DFT results

## TiSi7C8 (P3m1)
DFT-LDA results
V/N: 10.5 A^3/atom

## Ti8CN3 (P2/m), at 12 gigapascals
DFT (PBEsol) results
V/N: 11.6 A^3/atom

## K3SI (R3)
DFT (PBE) results
V/N: 44.3 A^3/atom

## Zn2AsF (R3m), at 10 gigapascals
r2SCAN meta-GGA results
V/N: 14.4 A^3/atom

## ferroelectric lithium tantalate (R3c)
SevenNet-l3i5+D3(BJ) (machine-learned potential) results
V/N: 10.6 A^3/atom
experimental value: volume 10.56 Å³/atom (diffraction)

## InGaNSb (Pmc21), uniaxial strain ∥ [001]: +1%
PET-OMAD-S (machine-learned potential) results
V/N: 21.0 A^3/atom

## Ba2SnPbO6 (P4/mmm), at 2.5 GPa
DFT-LDA results
V/N: 14.5 A^3/atom

## TiPdGe (P-62m), -1% biaxial strain in the (0001) plane
SevenNet-0 (machine-learned potential) results
V/N: 15.9 A^3/atom
experimental value: unstrained TiPdGe (P-62m): volume 15.52 Å³/atom (293 K, diffraction)